delafossite-type copper tantalum nitride by r2SCANh => calculated energy band gap 1.4 eV [observed: band gap 1.5 eV (delafossite, powder, diffuse reflectance)]
monoclinic CuInSn2S4 (No. 4) by HSE06 => calculated energy band gap 1.6 eV
orthorhombic KUS3 (No. 62) by HSE06 => calculated energy band gap 1.8 eV
trigonal InSiSe3 (No. 162) by DD-r2SCANH with spin-orbit coupling => calculated energy band gap 1.9 eV
Ca2Pd3O8 (C2/m), no spin by r2SCAN+rVV10 => calculated energy band gap 1.4 eV
PtBe4Al (P-6m2) by r2SCAN => calculated energy band gap 0.0 eV
rhombohedral NaGaSnP2 (No. 160) by HSE06 => calculated energy band gap 1.2 eV
triclinic LiCa3Ni8O16 (No. 1) by r2SCAN => calculated energy band gap 0.0 eV
DyZrSb (I4/mmm) by r2SCAN (remark: 4f levels left out) => calculated energy band gap 0.0 eV
Li2Ge3B12 (P42/mmc) by HSE06 => calculated energy band gap 0.5 eV
tetragonal CdIn2GeN4 (No. 121) by HSE06 => calculated energy band gap 1.1 eV
O3-NaVS2 by HSE06 => calculated energy band gap 1.3 eV
Fe3Co4 (R-3) by r2SCAN => calculated energy band gap 0.0 eV
Fe2TiSi (Fm-3m) by HSE06 => calculated energy band gap 1.9 eV [observed: Fe2TiSi (full Heusler L2_1, Fm-3m): band gap 0.4 eV (film, 300 K, optical absorption)]
monoclinic Ge5S18 (No. 3) by DD-RSH-CAM with spin-orbit coupling => calculated energy band gap 3.5 eV
monoclinic nitrosonium hexafluorophosphate ((NO)(PF6)) (No. 4) by HSE06 => calculated energy band gap 4.7 eV
monoclinic Tl2PtI6 (No. 14) by HSE06 => calculated energy band gap 1.3 eV
orthorhombic ErTeI (No. 59) by HSE06 (remark: 4f levels left out) => calculated energy band gap 1.9 eV
orthorhombic YTc2 (No. 58), treated as non-magnetic by r2SCAN => calculated energy band gap 0.0 eV
tetragonal GaMoO4 (No. 109) by r2SCAN+U => calculated energy band gap 2.2 eV
YAgTe2 (P3m1) by DD-RSH-CAM with spin-orbit coupling => calculated energy band gap 1.6 eV
orthorhombic LiBa3Ta2O5(BO3)2F (No. 38) by DD-r2SCANH with spin-orbit coupling => calculated energy band gap 6.0 eV
triclinic Mg4P6N12Te (No. 1) by HSE06 => calculated energy band gap 4.6 eV
tetragonal BaAu2Sn2 (No. 129) by r2SCAN => calculated energy band gap 0.0 eV
orthorhombic Ba2Ge (No. 62) by G0W0 with spin-orbit coupling => calculated energy band gap 0.3 eV
Mg3N2 (R-3c) by DD-r2SCANH => calculated energy band gap 2.9 eV [observed: Mg3N2 (anti-bixbyite, Ia-3): band gap 2.8 eV]
orthorhombic KTlAl2O4 (No. 61) by HSE06 => calculated energy band gap 4.0 eV
Ni2GeTe3 (P21) by r2SCAN+rVV10 => calculated energy band gap 0.0 eV
rhombohedral Bi2SnTe4 (No. 166) by HSE06 (remark: without spin-orbit coupling) => calculated energy band gap 0.8 eV
rhombohedral germanium selenide by HSE06 => calculated energy band gap 0.6 eV [observed: GeSe (Pnma): band gap 1.13 eV (single crystal, room-temperature absorption)]
tetragonal gallium nitride (GaN) (No. 136) by HSE06 => calculated energy band gap 3.2 eV [observed: GaN (hexagonal): band gap 3.4 eV (298 K, direct, approximate)]
triclinic Cd2Se7O16 (No. 1) by r2SCAN => calculated energy band gap 3.6 eV